Crystal & Space group & System & measured & Theory & Remark & Result \\
\hline
LaRuSi & P4/nmm & - & - & DFT-PBEsol & - & lowest zone-center optical phonon frequency (negative if imaginary) 97.46 cm-1 \\
Hg2Zn2S3Te & P3m1 & +6.75% shear strain between [1-100] and [0001] & - & hybrid DFT (HSE06) & doubtful: the step to a band edge, which was taken from another method's bands, may not hold here & calculated E$_g$ 0.00 eV \\
ordered In$_{0.25}$Ga$_{0.75}$Se$_{0.75}$S$_{0.25}$ & P3m1 & P = 4.5 GPa & - & GLLB-SC & - & calculated lowest direct bandgap 1.389 eV \\
IrV$_2$RuO$_6$ & R3 & - & - & DFT-PBEsol & - & volume 10.0 Å³ per atom \\
CrTi2VC4 & C2/m & +1.6% biaxial strain in the (100) plane, other dimensions held & - & DFT-PBEsol & - & density of states N(E) averaged over approximately E$_F$ ± 0.2 eV 0.492 states/eV per atom; energy relative to the unstrained structure 10.14 meV per atom; average of the two in-plane principal stresses (tension taken as positive) 10.81 GPa \\
aluminum nitride & F$\bar{4}$3m & - & AlN (P63mc): volume = 10.43 Å³/atom (diffraction) & DFT (r2SCAN) & - & volume 10.4 Å³ per atom \\
CsSn2Cl5 & I4/mcm & +2% biaxial strain in the (001) plane, other dimensions held & - & DFT-PBE & - & calculated lowest direct bandgap 3.148 eV \\
HfO$_{6}$Pb$_{2}$Ru & I4mm, no. 107 & - & - & DFT-PBEsol & - & D$_{calc}$ 10.05 g/cc; average nearest-neighbor distance 2.106 angstrom; cell parameter a 5.697 angstrom; c-axis lattice parameter 8.045 angstrom; average nearest-neighbor distance at the 6-coordinate Ru site 1.963 angstrom \\